crystal; space group; case; method; remark; result; measured
InBiO2; P63/mmc; -1.2% biaxial strain in the (11-20) plane; DFT-HSE06; -; "DOS near EF (about ±0.2 eV) 0.129 states/eV per atom; strain energy 3.755 meV atom⁻¹; mean in-plane stress (negative in compression) -3.034 GPa"; -
Sc4YLa3Sb4; I4mm, no. 107; -; DFT (LDA); doubtful: it includes the strain energy of another functional's geometry; formation enthalpy -0.9 eV/atom; -
zinc blende CdSe; -; uniaxial [111] strain of -3%; Stillinger-Weber (force field); -; V/N 27 Å³ per atom; unstrained CdSe (P63mc): volume = 28.05 Å³/atom (diffraction)
L12 Ni3Mn; -; uniaxial [001] strain of -2%; PET-OMat-S (machine-learned potential); -; frequency of the lowest Γ-point optical mode (negative values denote imaginary frequencies) 204.2 cm^-1; -
Zn3InAu2; P-4m2, no. 115; -; MACE-MPA-0 (machine-learned potential); -; frequency of the lowest Γ-point optical mode (negative values denote imaginary frequencies) 37.27 cm^-1; -
AuAgCs3I; I4/mmm, no. 139; -; DFT-r2SCAN; -; formation enthalpy -0.7 eV/atom; -
CaSr2Ba2O5; Cm, no. 8; -; r2SCAN+D3(BJ); -; calculated band-gap energy 2.9 eV; -
BaNi2P2; I4/mmm; -; CHGNet 0.3.0 (machine-learned potential); without LO-TO splitting; top zone-centre optical mode 267 cm^-1; -
CdGa2S4; P-42m; -; PET-OMat-S (machine-learned potential); -; "single-crystal elastic constant C44 26.67 GPa; Poisson's ratio (Hill) 0.276; polycrystalline P-wave velocity 4.372 km/s; polycrystalline shear wave velocity 2.430 km/s; elastic Debye temperature θD 281.7 K"; CdGa2S4 (phase not stated): Debye temperature = 394 K (100 K, calorimetric, effective value from heat capacity at the stated temperature)
CuGeBi; F-43m, no. 216; -; DFT-r2SCAN; -; "DOS near EF (about ±0.2 eV) 0.300 states/eV per atom; average Fermi velocity 6.737 10⁵ m/s; single-crystal elastic constant C11 114.2 GPa; single-crystal elastic constant C12 55.42 GPa; single-crystal elastic constant C44 -6.68 GPa"; -
ordered Ba0.5Sr0.5Te; P4/mmm, no. 123; -; MVS; -; calculated band-gap energy 2.4 eV; -
GaV3; Pm-3n, no. 223; lattice fixed to that of Nb3Ga; DFT-PBEsol; without LO-TO splitting; top zone-centre optical mode 164 cm^-1; -
YSrBa2; Cmmm, no. 65; -; DFT-PBEsol; -; B0 15 GPa; -
In6Au2AgNi3; R-3, no. 148; biaxially strained by +1.5% in the (0001) plane; r2SCAN+SOC; -; "DOS near EF (about ±0.4 eV) 0.447 states/eV per atom; strain energy 4.183 meV atom⁻¹; mean in-plane stress (negative in compression) 2.220 GPa"; -
ordered CdSe0.2Te0.8; R3m, no. 160; -; PET-OMat-S (machine-learned potential); -; "frequency of the lowest Γ-point optical mode (negative values denote imaginary frequencies) 21.02 cm^-1; mean phonon thermal conductivity κph at a temperature of 300 K 3.986 W m⁻¹ K⁻¹; κL perpendicular to c at room temperature 4.129 W m⁻¹ K⁻¹; isotopically pure lattice thermal conductivity κ_pure at room temperature, averaged over x, y and z 4.038 W m⁻¹ K⁻¹"; -
AgAu2In2; P-3m1, no. 164; -; MACE-MPA-0 (machine-learned potential); -; "Voigt–Reuss–Hill shear modulus 12.53 GPa; E_Hill 35.28 GPa; single-crystal elastic constant C11 83.35 GPa; single-crystal elastic constant C12 61.67 GPa; single-crystal elastic constant C13 46.05 GPa; single-crystal elastic constant C33 100.5 GPa"; -
AlIn2NAs2; I-4m2, no. 119; biaxially strained by +1% in the (001) plane; DFT-r2SCAN; -; "a-axis length 4.002 Å; unit-cell parameter c 16.46 Å; density 5.298 g/cm^3; mean NN distance 2.353 Å; minimum first-shell coordination distance d_min of N 2.267 Å; maximum distance from N to its first-shell neighbors 2.267 Å"; -
Al6Zr2Sc; P6/mmm, no. 191; -; DFT-r2SCAN; -; DOS near EF (about ±0.2 eV) 0.340 states/eV per atom; -
Au5Ta; C2/m, no. 12; at p = 12 GPa; DFT-r2SCAN; -; "a-axis length 12.16 Å; b 2.831 Å; unit-cell parameter c 5.943 Å; density 19.52 g/cm^3; mean NN distance 2.805 Å; minimum first-shell coordination distance d_min of Au 2.792 Å"; -
Ti4HfS4Se6; P3m1, no. 156; uniaxial [1-100] strain of -3.6%; rVV10; without LO-TO splitting; top zone-centre optical mode 351 cm^-1; -
ScRh2Cu; P4/mmm; -; DFT-HSE06; -; elastic Debye temperature θD 349.1 K; -
AlZnPt2Sr; I-4m2, no. 119; -; MS0; -; V/N 20 Å³ per atom; -
Y6Ge3Se2S; C2/m, no. 12; biaxially strained by +1.5% in the (001) plane; DFT (LDA); -; V/N 23 Å³ per atom; -
quaternary Heusler SnNiCoMn; -; -; PET-OMat-S (machine-learned potential); without LO-TO splitting; top zone-centre optical mode 225 cm^-1; -